DFT results

[r2SCAN+rVV10] Mg-Hf co-doped wurtzite AlN with 16.7% Mg and 16.7% Hf on the cation sites, (0001) film, equibiaxial strain -1%, one SQS realization, cell contents Al₃₂Mg₈Hf₈N₄₈ (remark: not checked against measurements): lattice constant a = 3.203 Å, lattice parameter c = 5.083 Å
[RPBE] δ-dinickel silicide: a = 5.068 Å, cell parameter along the b axis = 3.7582 Å, c = 7.125 Å; vs measured: a = 5.009 Å (powder, X-ray diffraction, on the paper's own axes)
[DFT (PBEsol)] co-substituted layered hexagonal GaN (no buckling allowed) with Be at a cation fraction of 4.17% and O at an anion fraction of 4.17%, cell and ions relaxed to zero stress, single Ga₄₆Be₂N₄₆O₂ SQS cell (remark: not checked against measurements): lattice constant a = 3.284 Å, lattice parameter c = 4.755 Å
[DFT (r2SCAN)] Sr-Ti co-doped wurtzite GaN with 4.17% Sr and 4.17% Ti on the cation sites, cell and ions relaxed to zero stress, single Ga₄₄Sr₂Ti₂N₄₈ SQS cell (remark: not checked against measurements): lattice constant a = 3.222 Å, lattice parameter c = 5.221 Å
[DFT-LDA] rock salt GaN with Sc on 12.5% of the cation sites, stress-free, one quasi-random Ga42Sc6N48 cell: lattice constant a = 4.219 Å
[r2SCAN+rVV10] layered hexagonal (held flat) AlN with Ca on 8.33% of the cation sites and Hf on 8.33% of the cation sites, stress-free, one quasi-random Al40Ca4Hf4N48 cell (remark: not checked against measurements): lattice constant a = 3.379 Å, lattice parameter c = 4.289 Å
[DFT (r2SCAN)] wurtzite ZnO with Mg on 66.7% of the cation sites, (0001) film at -1% biaxial strain, one quasi-random Mg32Zn16O48 cell (remark: not checked against measurements): lattice constant a = 3.230 Å, lattice parameter c = 5.179 Å
[DFT (PBEsol)] Mg-doped layered hexagonal ZnO (50% of cation sites, layers held flat), on a wurtzite-phase (0001) template at +1% epitaxial strain, single quasirandom Zn₂₄Mg₂₄O₄₈ supercell (remark: not checked against measurements): lattice constant a = 3.287 Å, lattice parameter c = 4.570 Å